Simulation summary

## Ga2AlP2As (space group P3m1), (11-20) surface, 5.9 Å film
rSCAN results
EA: 5.11 eV

## (1 0 0)-oriented Sb2BiBrI2 surface (space group P21), 8.7 Å thick film
HSE06@PBE results
EA: 3.99 eV

## (11-20)-oriented ordered Ga0.5Al0.5P surface (space group P3m1), 3.8 Å thick film
HSE06@PBE results
EA: 3.51 eV

## (11-20)-oriented ordered Ca0.5Ba0.5S surface (space group R-3m), 8.5 Å thick film
optB86b-vdW results
EA: 2.13 eV

## ScSbSeTe2, freestanding sheet
PW91 results
remark: doubtful
EA: 4.98 eV

## (11-20)-oriented CuPt-type In0.5Al0.5P surface, 4.0 Å thick film
HSE06@PBE results
EA: 3.40 eV

## (10-10)-oriented 2H-aluminum monophosphide surface, 10.1 Å thick film
vdW-DF-cx results
EA: 3.98 eV

## TaPO5, (100) film, about 10 Å thick (on the ordered crystal's own axes), with S for the outermost O
HSE06@PBE results
EA: 4.15 eV

## lutetium(III) fluoride (LuF3) (space group P-3m1), (10-10) face, 10.1 Å thick film
PBEsol results
EA: 2.29 eV

## CsBiF6 (space group R-3), (11-20) surface, 4.1 Å film
r2SCAN+rVV10 results
EA: 6.22 eV

## (1 0 0)-oriented NbCuO3 surface (space group C2/m), 10.2 Å thick film
HSE06 results
EA: 3.74 eV

## (0 1 0)-oriented AlGaInP3 surface (space group Cm), 5.9 Å thick film
PBEsol results
EA: 4.96 eV

## ordered In0.5Ga0.5S (space group P-3m1), freestanding sheet, number of layers: 1
PBEsol+D3(BJ) results
remark: doubtful
EA: 4.46 eV

## Ga2InSe2S (space group Cm), freestanding sheet, 2-layer-thick film
PBE0@PBE results
remark: doubtful
EA: 3.54 eV

## (10-10)-oriented LaNaTe2 surface (space group R-3m), 6.6 Å thick film
vdW-DF-C09 results
EA: 2.89 eV

## α-stannous selenide (space group Pnma), freestanding sheet, 3-layer-thick film
rev-vdW-DF2 results
EA: 3.80 eV
experiment: SnSe (orthorhombic (GeS-type, Pnma)): electron affinity 4.03 eV ((100) face, photoemission plus optical absorption)